PBEsol gives AsNbS₄ (I4̄, No. 82) a density of 3.212 g/cm³, a mean distance to the nearest neighbour of 2.301 Å, a lattice constant a of 5.413 Å, a lattice constant c of 10.45 Å and a mean distance from the As site to its 4 nearest neighbours of 2.386 Å.
PBEsol gives In₄NSb₃ (P3m1, No. 156) a density of 5.908 g/cm³, a mean distance to the nearest neighbour of 2.574 Å, a lattice constant a of 4.334 Å, a lattice constant c of 14.49 Å and a mean distance from the N site to its 4 nearest neighbours of 2.436 Å.
PBE predicts that ZnSnO₃ (zinc metastannate) (R3c, No. 161) has a density of 6.558 g/cm³, a mean distance to the nearest neighbour of 2.034 Å, a lattice constant a of 5.350 Å, a lattice constant c of 14.22 Å and a shortest distance from Sn to another atom of 2.074 Å. Measurements on ZnSnO3 (R3c) find a = 5.262, c = 14.003 Å (powder).
r²SCAN+rVV10 gives InBN2 (P-6m2) a density of 4.246 g/cm³, a mean distance to the nearest neighbour of 1.864 Å, a lattice constant a of 3.229 Å and a mean distance from the In site to its 3 nearest neighbours of 1.864 Å.
PBEsol gives KScPb₂O₆ (Amm2, No. 38) a density of 6.440 g/cm³, a mean distance to the nearest neighbour of 2.172 Å, a lattice constant a of 8.458 Å, a lattice constant b of 5.893 Å, a lattice constant c of 6.149 Å and a mean distance from the Pb site to its 6 nearest neighbours of 2.172 Å.
PBE predicts that HfZr₂TiSe₈ (P4̄m2, No. 115) has a density of 6.118 g/cm³, a mean distance to the nearest neighbour of 2.665 Å, a lattice constant a of 4.599 Å, a lattice constant c of 13.35 Å and a mean distance from the Se site to its 2 nearest neighbours of 2.665 Å.
r²SCAN gives Sr2TiZrO6 (P4/mmm) a density of 5.190 g/cm³, a mean distance to the nearest neighbour of 2.151 Å, a lattice constant a of 5.688 Å, a lattice constant c of 4.058 Å and a mean distance from the Zr site to its 6 nearest neighbours of 2.060 Å.
PBE gives Al₄P₃As (Amm2, No. 38) a density of 2.663 g/cm³, a mean distance to the nearest neighbour of 2.395 Å, a lattice constant a of 3.933 Å, a lattice constant b of 7.865 Å, a lattice constant c of 11.12 Å and a mean distance from the As site to its 4 nearest neighbours of 2.448 Å.
PBE gives Pb₂ZrFeO₆ (Fm3̄m, No. 225) a density of 8.586 g/cm³, a mean distance to the nearest neighbour of 2.102 Å, a lattice constant a of 7.982 Å and a mean distance from the Pb site to its 12 nearest neighbours of 2.824 Å.
PBE gives MgAgP₂ (P6̄m2, No. 187) (at 6 GPa) a density of 4.245 g/cm³, a mean distance to the nearest neighbour of 2.442 Å and a mean distance from the P site to its 2 nearest neighbours of 2.442 Å.
PBEsol predicts that Pb2LuNbO6 (Fm-3m) has a density of 9.179 g/cm³, a mean distance to the nearest neighbour of 2.182 Å, a lattice constant a of 8.258 Å and a mean distance from the Lu site to its 6 nearest neighbours of 2.154 Å.
PBEsol gives Na₅FBr₄ (I4/mmm, No. 139) a density of 2.952 g/cm³, a mean distance to the nearest neighbour of 2.646 Å, a lattice constant a of 9.462 Å, a lattice constant c of 5.699 Å and a mean distance from the Na site to its first shell of neighbours of 2.824 Å.
PBE predicts that CSi₅ (P3m1, No. 156) has a density of 2.488 g/cm³, a mean distance to the nearest neighbour of 2.138 Å, a lattice constant a of 3.609 Å, a lattice constant c of 9.019 Å and a mean distance from the C site to its 4 nearest neighbours of 2.098 Å.
LDA predicts that AuAg₂Sb₃ (Amm2, No. 38) has a density of 9.885 g/cm³, a mean distance to the nearest neighbour of 2.873 Å, a lattice constant a of 4.048 Å, a lattice constant b of 3.888 Å, a lattice constant c of 16.61 Å and a mean distance from the Sb site to its 12 nearest neighbours of 3.234 Å.
PBEsol gives α-MoSi2 (I4/mmm) a density of 6.336 g/cm³, a mean distance to the nearest neighbour of 2.588 Å, a lattice constant a of 3.192 Å, a lattice constant c of 7.825 Å and a mean distance from the Mo site to its 10 nearest neighbours of 2.605 Å. In experiments on it, the density is 6.21 g/cm³ (C11b) and a = 3.2, c = 7.8 Å (tetragonal).
r²SCAN gives ZrN (P63/mmc) a density of 6.965 g/cm³, a mean distance to the nearest neighbour of 2.326 Å, a lattice constant a of 3.207 Å, a lattice constant c of 5.633 Å and a mean distance from the N site to its 6 nearest neighbours of 2.326 Å. Measurements on ZrN (B1, Fm-3m) find a density of 7.3 g/cm³ (X-ray).
r²SCAN predicts that HfTiCN (R3m, No. 160) has a density of 9.560 g/cm³, a mean distance to the nearest neighbour of 2.202 Å, a lattice constant a of 3.144 Å, a lattice constant c of 15.36 Å and a mean distance from the Ti site to its 6 nearest neighbours of 2.194 Å.
PBE predicts that HfTaN₂ (P6̄m2, No. 187) has a density of 14.40 g/cm³, a mean distance to the nearest neighbour of 2.228 Å, a lattice constant a of 3.043 Å, a lattice constant c of 5.574 Å and a mean distance from the Ta site to its 6 nearest neighbours of 2.214 Å.
PBE predicts that CaLa₂Sc (P3̄m1, No. 164) has a density of 4.300 g/cm³, a mean distance to the nearest neighbour of 3.497 Å, a lattice constant a of 3.654 Å, a lattice constant c of 12.12 Å and a mean distance from the Sc site to its 12 nearest neighbours of 3.550 Å.
LDA predicts that Y3GaN4 (R-3m) has a density of 6.383 g/cm³, a mean distance to the nearest neighbour of 2.319 Å, a lattice constant a of 3.339 Å, a lattice constant c of 31.72 Å and a mean distance from the Ga site to its 6 nearest neighbours of 2.235 Å.
PBEsol predicts that cubic lithium sulfide (+1% biaxial strain in the (001) plane) has a density of 1.661 g/cm³, a mean distance to the nearest neighbour of 2.461 Å, a shortest distance from S to its first shell of neighbours of 2.461 Å, a longest distance from S to its first shell of neighbours of 2.461 Å and a strain normal to the (001) plane of -0.454 %. As measured, unstrained Li2S (Fm-3m) has a density of 1.66 g/cm³ (given as specific gravity).
PBE predicts that TiWSe₂ (P3̄m1, No. 164) has a density of 9.564 g/cm³, a mean distance to the nearest neighbour of 2.591 Å, a lattice constant a of 3.367 Å, a lattice constant c of 6.892 Å and a mean distance from the W site to its 6 nearest neighbours of 2.611 Å.
LDA gives beta-quartz germanium dioxide a density of 3.597 g/cm³, a mean distance to the nearest neighbour of 1.725 Å, a lattice constant a of 5.337 Å, a lattice constant c of 5.876 Å and a mean distance from the Ge site to its 4 nearest neighbours of 1.725 Å. When GeO2 (α, tetragonal, P42/mnm) is measured, the density is 6.239 g/cm³ (293 K).
PBE predicts that Mg₃Sc₂N₄ (C2/c, No. 15) has a density of 3.161 g/cm³, a mean distance to the nearest neighbour of 2.107 Å, a lattice constant a of 9.940 Å, a lattice constant b of 7.224 Å, a lattice constant c of 6.406 Å and a β of the conventional cell of 90.89 °.
LDA predicts that CuZnF4 (Cmmm) has a density of 5.222 g/cm³, a mean distance to the nearest neighbour of 1.956 Å, a lattice constant a of 6.443 Å, a lattice constant b of 6.458 Å, a lattice constant c of 3.132 Å and a mean distance from the Cu site to its 6 nearest neighbours of 1.986 Å.
PBE predicts that CsCl-type rubidium iodide has a density of 3.904 g/cm³, a mean distance to the nearest neighbour of 3.886 Å, a lattice constant a of 4.487 Å and a mean distance from the Rb site to its 8 nearest neighbours of 3.886 Å. Experimentally, RbI (NaCl type, Fm-3m) has a density of 3.55 g/cm³.
PBE gives Li₂PbIn (Cmcm, No. 63) a density of 6.508 g/cm³ and a mean distance to the nearest neighbour of 2.995 Å.
PBEsol predicts that Zn₂HgSTe₂ (P3m1, No. 156) has a density of 6.341 g/cm³, a mean distance to the nearest neighbour of 2.554 Å, a lattice constant a of 4.220 Å, a lattice constant c of 10.50 Å and a mean distance from the Zn site to its 4 nearest neighbours of 2.567 Å.
PBEsol predicts that BaPb₂Ti₃O₉ (Cmmm, No. 65) has a density of 7.581 g/cm³, a mean distance to the nearest neighbour of 2.127 Å, a lattice constant a of 5.577 Å, a lattice constant b of 16.71 Å, a lattice constant c of 3.944 Å and a mean distance from the Pb site to its 12 nearest neighbours of 2.782 Å.
PBEsol predicts that TiRu (P6̄m2, No. 187) has a density of 8.506 g/cm³, a mean distance to the nearest neighbour of 2.605 Å, a lattice constant a of 2.900 Å and a mean distance from the Ru site to its 12 nearest neighbours of 2.753 Å.
PBE predicts that MoSi (Cmmm, No. 65) has a density of 7.112 g/cm³, a mean distance to the nearest neighbour of 2.534 Å, a lattice constant a of 3.287 Å, a lattice constant b of 4.568 Å, a lattice constant c of 3.857 Å and a mean distance from the Mo site to its 12 nearest neighbours of 2.779 Å.
PBEsol predicts that Nb8Ni2GaSi (P422) has a density of 8.410 g/cm³, a mean distance to the nearest neighbour of 2.547 Å, a lattice constant a of 6.191 Å, a lattice constant c of 4.937 Å and a mean distance from the Ga site to its 10 nearest neighbours of 2.653 Å.